DFT results

Eu (Im-3m) / HSEsol (remark: in its own antiferromagnetic order) / magnetic moment: 0.00 μB/atom
D88 pentatitanium trisilicide / SCAN / magnetic moment: 0.00 μB/atom
PdCrO2 (R-3m) / PBEsol (remark: in its own antiferromagnetic order) / magnetic moment: 0.00 μB/atom
MoPt2-type VPt2 (Immm) / revTPSS / magnetic moment: 0.00 μB/atom
C15 LuRh2 (#227) / r2SCAN+D4 / magnetic moment: 0.00 μB/atom
LiGdF4 (I41/a) / RPBE (remark: in its own antiferromagnetic order) / magnetic moment: 0.00 μB/atom
HfRh3 (Pm-3m) / r2SCANh / magnetic moment: 0.00 μB/atom
Na2MnGe2Se6 (#140) / PBEsol (remark: in its own antiferromagnetic order) / magnetic moment: 0.00 μB/atom
A15 Nb3Au / revPBE+D3 / magnetic moment: 0.00 μB/atom
Th3P4-type La3S4 / HSE06+D3 / magnetic moment: 0.00 μB/atom
full-Heusler Ru2VGe / SCAN (remark: in its own antiferromagnetic order) / magnetic moment: 0.00 μB/atom
TlCr5Se8 (C2/m) / SCAN (remark: in its own antiferromagnetic order) / magnetic moment: 0.00 μB/atom
LiEuPSe4 (#40) / AM05 (remark: in its own antiferromagnetic order) / magnetic moment: 0.00 μB/atom
rock-salt EuS (Fm-3m) / r2SCAN / magnetic moment: 3.48 μB/atom [measured: saturation moment per atom 3.42 μB]
chalcanthite (CuSO4·5H2O) / RPBE (remark: it relaxed far from the starting structure) / magnetic moment: 0.05 μB/atom
Fe3Al2Si4 (#63) / PBE / magnetic moment: 0.00 μB/atom
Sc2Co (#140) / r2SCAN (remark: in its own antiferromagnetic order) / magnetic moment: 0.00 μB/atom
alpha-titanium(III) oxide / vdW-DF-cx / magnetic moment: 0.00 μB/atom
perovskite potassium nickel trifluoride (#221) / HSE06+D3 (remark: in its own antiferromagnetic order) / magnetic moment: 0.00 μB/atom
SrMn2As2 (P-3m1) / PBE+D3 (remark: in its own antiferromagnetic order) / magnetic moment: 0.00 μB/atom
GaNb4S8 (F-43m) / PBE / magnetic moment: 0.00 μB/atom
platinum (Pt) / PBEsol / magnetic moment: 0.00 μB/atom
Cs2AgF4 (#64) / SCAN / magnetic moment: 0.14 μB/atom [measured: saturation moment per atom 0.1143 μB (K2NiF4-type layered perovskite, powder, 5 K, field-magnetization scan)]
spinel manganese ferrite / PBE+D3 (remark: D3 may have made this false) / magnetic moment: 0.71 μB/atom [measured: saturation moment per atom 0.714 μB (extrapolated to 0 K)]
GdPt (#62) / PBE (remark: in its own antiferromagnetic order) / magnetic moment: 0.00 μB/atom [measured: saturation moment per atom 3.35 μB (polycrystal, 4.2 K, spontaneous magnetization)]
ilmenite iron(II) titanate (#148) / r2SCAN+U (remark: in its own antiferromagnetic order) / magnetic moment: 0.00 μB/atom
B20 MnSi (P213) / PBE0 / magnetic moment: 0.01 μB/atom [measured: saturation moment per atom 0.2 μB (B20, spontaneous moment per Mn; helimagnetic in zero field)]
C15 HfCo2 (Fd-3m) / HSE06 (remark: in its own antiferromagnetic order) / magnetic moment: 0.00 μB/atom
zircon-type ytterbium phosphate / RPBE / magnetic moment: 0.17 μB/atom
D022 VPt3 (I4/mmm) / LDA / magnetic moment: 0.00 μB/atom [measured: saturation moment per atom 0.025 μB (4.2 K, high-field magnetization to 150 kOe)]
monoclinic bismuth manganite (#15) / LDA (remark: in its own antiferromagnetic order) / magnetic moment: 0.00 μB/atom [measured: saturation moment per atom 0.72 μB (monoclinic perovskite)]
C15 TaCo2 (Fd-3m) / r2SCAN / magnetic moment: 1.04 μB/atom